compound; space group; functional; remark; result; measured
melilite-type Ba2MnO7Si2; -; r²SCAN+U; the magnetic order is undecided; "largest atomic moment 4.08 μB; magnetisation 0.00 T; lead of parallel spins over the best other order -1 meV per magnetic atom"; ordered moment 4.1 μB (powder, for Mn, neutron diffraction at 0.53 TN)
orthorhombic Cs2GdNaP2; Ibam, orthorhombic; r²SCAN; -; "shear modulus 11 GPa; Young's modulus 29 GPa"; -
Li3Ga3Se4S2; C2; PBE; -; volume 23 Å³/atom; -
hexagonal Hf5Sb3Zn; P63/mcm, hexagonal; r²SCAN; -; volume 20 Å³/atom; -
tetragonal Ag2Se; P4212, tetragonal; r²SCAN; -; net moment 0.0 μB/atom; -
monoclinic Cs2S4SiZn; C2, monoclinic; HSE06; -; energy of formation -1.2 eV/atom; -
Ba2AuO2I; R-3m; HSE06; -; energy of formation -2.0 eV/atom; -
orthorhombic O3SnSr; Imma, orthorhombic; r²SCANh; -; net moment 0.0 μB/atom; -
orthorhombic O4SbTa; Cmcm, orthorhombic; PBE; -; net moment 0.0 μB/atom; -
Li4CdIrO6; C2; r²SCAN; -; calculated least direct gap 0.82 eV; -
orthorhombic PtRb2S2; Immm, orthorhombic; r²SCAN+rVV10; -; volume 26 Å³/atom; volume 26.33 Å³/atom (diffraction)
Eu3CuBe2Ge3; P-6m2; r²SCAN; -; net moment 2.3 μB/atom; -